DFT (PBEsol) run on Mg3Cd3SeTe5 [P3m1], +3.6% biaxial strain in the (10-10) plane, other dimensions held finished: harmonic average of the effective mass of holes over crystal directions = 0.262 mₑ, ΔE vs. the undeformed cell = 21.25 meV atom⁻¹, mean biaxial stress (tension positive) = 2.789 GPa
DFT (PBEsol) run on Y2HfTiO7 [Cm], +0.5% biaxial strain in the (100) plane finished: harmonic average of the effective mass of holes over crystal directions = 1.496 mₑ, ΔE vs. the undeformed cell = 0.197 meV atom⁻¹, mean biaxial stress (tension positive) = 0.586 GPa
LAK run on MoW3Te8, atomically thin sheet finished: harmonic average of the effective mass of holes over crystal directions = 0.430 mₑ
DFT (r2SCAN) run on orthorhombic caesium lead bromide [Pnma], +1% uniaxial strain along [100] finished: harmonic average of the effective mass of holes over crystal directions = 1.587 mₑ, ΔE vs. the undeformed cell = 0.111 meV atom⁻¹, tension-positive uniaxial stress = 0.117 GPa [experiment: unstrained CsPbBr3 (Pnma): hole mass 0.26 m_e (angle-resolved photoelectron spectroscopy)]
DFT (LDA) run on CsYCdN2 [P-4m2] (remark: doubtful: the gap is so narrow that the bands may be inverted) finished: harmonic average of the effective mass of holes over crystal directions = 1.532 mₑ
DFT (PBE) run on 4H-carborundum, -0.8% biaxial strain in the (0001) plane finished: harmonic average of the effective mass of holes over crystal directions = 0.711 mₑ, ΔE vs. the undeformed cell = 2.892 meV atom⁻¹, mean biaxial stress (tension positive) = -4.802 GPa [experiment: unstrained SiC (4H, P63mc): hole mass 1 m_e (density-of-states)]
DFT (LDA) run on Pb3HfZr2S9 [P3m1] finished: harmonic average of the effective mass of holes over crystal directions = 0.775 mₑ
GLLB-SC run on kochkarite (PbBi4Te7) [P-3m1], +2.4% uniaxial strain along [11-20] finished: harmonic average of the effective mass of holes over crystal directions = 0.095 mₑ
DFT (LDA) run on CaSnCl4 [P4/nmm], at 1 GPa finished: harmonic average of the effective mass of holes over crystal directions = 1.290 mₑ
DFT (r2SCAN) run on LaScB2S6 [R-3] finished: harmonic average of the effective mass of holes over crystal directions = 0.721 mₑ
DFT (LDA) run on Ga3TeSeS, atomically thin sheet, +1.5% biaxial strain in its plane (remark: doubtful) finished: harmonic average of the effective mass of holes over crystal directions = 3.712 mₑ
DFT (PBE) run on Sn3N4 (tritin tetranitride) [I-43d] (remark: doubtful) finished: harmonic average of the effective mass of holes over crystal directions = 2.110 mₑ